Ti2PdN (R-3m) was studied in DFT (PBEsol), where its electrical resistivity at 300 K equals 23 μΩ·cm.
Cd3ZnSe3Te (Cm) (+1.5% [100] uniaxial strain) was studied in MACE-MPA-0 (machine-learned potential) (remark: without LO-TO splitting), where its highest optical phonon frequency at Γ equals 171 cm-1.
Within DFT (r2SCAN), AlGa4NPAs3 (Cm) is found to have a ΔHf of -0.4 eV/atom.
Within PBEsol+U, LuScSi (I4/mmm) is found to have a N(E) within ~0.2 eV of EF of 1.196 states/eV per atom.
Within G0W0+BSE, InMgF3 (Pm-3m) is found to have an index of refraction at 589 nm (excitons included) of 1.933.
HfMo3S6Te2 (P3m1) was studied in HSE06+D3(BJ), where its V/N equals 19 A^3/atom.
Within DFT (r2SCAN), GaIn3PAs3 (Cm) is found to have a V/N of 26 A^3/atom.
Cs2AgAuTe2 (P-6m2) (+1% [0001] uniaxial strain) was studied in DFT (r2SCAN), where its strain-induced change in total energy equals 0.358 meV per atom and its tension-positive uniaxial stress equals 0.307 GPa.
Hg5S4Se (R3m) was studied in TPSS (remark: doubtful: it includes the strain energy of another functional's geometry), where its ΔHf equals -0.1 eV/atom.
CoNiGeSi3 (R3m) (-0.8% uniaxial strain along [0001]) was studied in DFT (PBEsol), where its minimum optical phonon frequency ω_min at the Γ point (imaginary modes negative) equals 99.10 cm-1.
Ga3Al4P6As (R3m) (keeping the Ga3Al4P6Sb lattice) was studied in DFT (PBEsol), where its theoretical direct band gap equals 1.397 eV.
Sc3In2YN6 (P2/m) was studied in DFT (PBEsol), where its ΔHf equals -1.2 eV/atom.
Within SevenNet-l3i5 (machine-learned potential), ErTlSe2 (R-3m) is found to have a minimum optical phonon frequency ω_min at the Γ point (imaginary modes negative) of 35.49 cm-1.
Within hybrid DFT (HSE06), Ni2SiO4 (Fd-3m) ((111)-plane biaxial strain: -1.5%) is found to have a V/N of 9 A^3/atom. Experimentally, unstrained Ni2SiO4 (Fd-3m) has a volume of 9.30 Å³/atom (296 K, diffraction).
Within hybrid DFT (HSE06), BaZn2AgGe (I4mm) (keeping the BaMg2AgGe lattice) is found to have a N(E) within ~0.2 eV of EF of 0.366 states/eV per atom.
hcp Ba (initial structure: hcp) was studied in DFT (PBEsol), where its N(E) within ~0.2 eV of EF equals 1.549 states/eV per atom, its modulus of rigidity (Hill average) equals 4.16 GPa, its VRH Young's modulus equals 10.72 GPa and its structural energy difference ΔE relative to the bcc phase equals 13.48 meV per atom. Measurements on Ba (Im-3m) find a shear modulus of 5 GPa. Measurements on Ba (bcc, Im-3m) find a Young's modulus of 12.8 GPa (300 K, annealed).
Within DFT (r2SCAN), GaAl3Sb4 (Pmm2) is found to have a V/N of 29 A^3/atom.
Within hybrid DFT (HSE06), L12 FePd3 (Pm-3m) (+4.5% biaxial strain in the (110) plane, other dimensions held) is found to have a N(E) within ~0.2 eV of EF of 0.373 states/eV per atom, a spin polarization near the Fermi level of -36.56 %, a largest on-site spin moment of 3.903 μ_B, a strain-induced change in total energy of 63.32 meV per atom and a ⟨σ∥⟩ (tension positive) of 13.78 GPa. In the lab, unstrained FePd3 (ordered AuCu3 type, Pm-3m) shows an ordered moment of 2.73 μB (for Fe).
Within hybrid DFT (HSE06), VFeF6 (R-3) ((0001)-plane biaxial strain: -2%) is found to have a V/N of 13 A^3/atom.
SrCaC2O6 (R-3) was studied in hybrid DFT (HSE06) (remark: doubtful: the cell and its end members may not have kept one structure), where its energy relative to the composition-weighted average of CaCO3 and SrCO3 in their R-3c forms equals -2.862 meV per atom.
Within rVV10, W4S5Se3 (Pm) is found to have an average of the 6 shortest interatomic distances from the W site of 2.527 angstrom.
CaCl2 (Fm-3m) was studied in PET-OMAD-S (machine-learned potential), where its ΔHf equals -2.4 eV/atom. Experimentally, CaCl2 (Pnnm) has a formation enthalpy of -795.7 kJ/mol (298 K, experimental value from the JANAF tables).
Within DFT (r2SCAN), MgCd3S4 (P3m1) (+1.5% uniaxial strain along [0001]) is found to have a strain-induced change in total energy of 1.147 meV per atom and a tension-positive uniaxial stress of 1.006 GPa.
Within DFT (r2SCAN), GaAl3P2Sb2 (P-4m2) (+1% [001] uniaxial strain) (remark: doubtful) is found to have an εs of 12.